Calculated properties

SevenNet-l3i5 (machine-learned potential) predicts that Ba2ScTaO6 (P4/mmm, no. 123) (remark: without LO-TO splitting) has a top zone-centre optical mode of 716 1/cm.

vdW-DF2 predicts that InBi (R-3m) has a V/N of 37 A^3/atom. When InBi (P4/nmm) is measured, the volume is 29.88 Å³/atom (diffraction).

DFT-PBEsol predicts that SrTiNi2Bi2 (R3m) (+1.6% biaxial strain in the (0001) plane) has a V/N of 22 A^3/atom.

optB88-vdW predicts that CaAgCoAs2 (I-4m2) (-0.5% biaxial strain in the (001) plane) has a D(E) averaged from about 0.4 eV below to about 0.4 eV above EF of 0.730 states/eV per atom and a maximum atom-resolved spin moment of 1.179 Bohr magnetons.

DFT-PBEsol gives Rh2NiCu2Al5 (C2/m) (-1.6% uniaxial strain along [010]) a longest Rh–neighbour distance in the first coordination sphere of 3.056 Å and a mean ε_trans of 0.440 %.

PET-OMat-S (machine-learned potential) predicts that PbVO2Se (P4/mmm, no. 123) (remark: without LO-TO splitting) has a top zone-centre optical mode of 376 1/cm.

LAK predicts that KAuC2N2 (R-3) (remark: doubtful: it includes the strain energy of another functional's geometry) has a ΔHf of -0.3 eV per atom.

DFT (LDA) predicts that MgHgZnS3 (P3m1, no. 156) ((0001)-plane biaxial strain: -0.8%) has a calculated direct band gap of 0.873 eV.

DFT (LDA) gives Mo3TaS6Se2 (P3m1, no. 156) (remark: doubtful: it includes the strain energy of another functional's geometry) a ΔHf of -1.0 eV per atom.

DFT-PBE gives Sr2PtPd3As4 (Cm, no. 8) a D(E) averaged from about 0.2 eV below to about 0.2 eV above EF of 0.439 states/eV per atom.

DFT (LDA) gives Sc6TiTe2 (P-62m, no. 189) (in the Sc6NiTe2 lattice) a net magnetization of 0.0 μB/atom.

GW (G₀W₀@PBEsol) predicts that ordered Cd0.5Zn0.5S (P-4m2, no. 115) (remark: doubtful: differences from other cells or methods may come from unequal k-meshes, smearings or other settings) has a calculated direct band gap of 2.345 eV.

DFT-PBEsol predicts that cubic antiperovskite Sr3NBi has a cell parameter a of 5.180 Å, a calculated density of 5.803 g/cc and an average nearest-neighbor distance ⟨dNN⟩ of 2.805 Å. Experiment gives Sr3NBi (Pm-3m) a = 5.207 Å (Guinier powder XRD).

DFT-PBE gives TiTaC (Imma, no. 74) ((001)-plane biaxial strain: +2.25%) (remark: doubtful: the average over energy may be far from the value at the Fermi level itself, and can even change the other way) a D(E) averaged from about 0.4 eV below to about 0.4 eV above EF of 0.604 states/eV per atom.

PET-OMAD-S (machine-learned potential) gives ordered LiTa0.5Nb0.5O3 (R3, no. 146) (+2.25% (11-20) biaxial strain, out-of-plane dimension fixed) an E_strained − E_unstrained of 9.412 meV/atom and a ⟨σ∥⟩ (tension positive) of 5.939 GPa.

DFT-PBE gives chalcopyrite AgAlSe2 a cell parameter a of 6.029 Å, a c-axis length of 11.12 Å, a calculated density of 4.810 g/cc, an average nearest-neighbor distance ⟨dNN⟩ of 2.488 Å, a minimum first-shell distance around Al of 2.425 Å and a longest Al–neighbour distance in the first coordination sphere of 2.425 Å. When it is measured, a = 5.968, c = 10.77 Å (chalcopyrite, 298 K) and the density is 5.07 g/cm³ (chalcopyrite, X-ray).